First-principles data

monoclinic AuSi4As2 [C2/m, monoclinic], in the AuSi4P2 lattice by PBEsol → electronic density of states near the Fermi level (within about 0.2 eV) 0.255 states/eV per atom
RuCuAl4 [P4/mmm], +2.25% biaxial strain in the (001) plane by LDA → volume per atom 16 Å^3/atom
tetragonal potassium tetrafluoroaurate [P4/mmm, tetragonal] by PBEsol → ΔHf -1.5 eV atom⁻¹
hexagonal SrAg3Al2 intermetallic [P6/mmm, hexagonal], uniaxial strain ∥ [0001]: -1.5% by PBEsol (remark: doubtful) → E_strain 2.182 meV per atom
trigonal scandium silver sulfide ScAgS2 [P3m1, trigonal] by HSE06+BSE → n(589 nm) with excitonic effects 3.080
Au3Bi [I4/mmm] by PBEsol → volume per atom 20 Å^3/atom
CoRh6Ni [I4/mmm] by HSE06 → electronic density of states near the Fermi level (within about 0.4 eV) 0.743 states/eV per atom, spin polarisation near the Fermi level -27.41 %, maximum site-projected spin moment 2.470 Bohr magnetons
GeSe3 [P21/m] by HSE06 → calculated bandgap 0.2 eV; vs measured: GeSe3 (amorphous): optical gap = 2.12 eV (film, evaporated, annealed at 250 C, Tauc plot)
triclinic C14H4Se12 [P-1, triclinic] by HSEsol+SOC → calculated Eg (direct) 1.742 eV, hole conductivity effective mass (directional harmonic mean) 1.243 m_e
Mn6FeGaO2 [Fm-3m] by MS-B86bl → calculated bandgap 0.0 eV
orthorhombic lanthanum tantalate [Cmc2_1, orthorhombic], sheared by +0.75% between the [001] and [100] axes by mBJ → calculated bandgap 4.4 eV
monoclinic ordered SrZnIn0.5Ga2.5 [C2, monoclinic] by GAM → volume per atom 23 Å^3/atom
monoclinic arsenic dioxide [C2/c, monoclinic] by PBEsol (remark: without LO-TO splitting) → highest optical phonon frequency at Γ 786 cm^-1
CdI2-type silicon disulfide by rVV10 → volume per atom 19 Å^3/atom; vs measured: SiS2 (I-42d): volume = 21.34 Å³/atom (diffraction)
tetragonal Ag4In3 intermetallic [I4/mmm, tetragonal], under 10 GPa by r2SCAN → volume per atom 18 Å^3/atom
monoclinic hafnium platinum oxide HfPtO4 [C2/m, monoclinic] by sX-LDA → calculated Eg (direct) 3.631 eV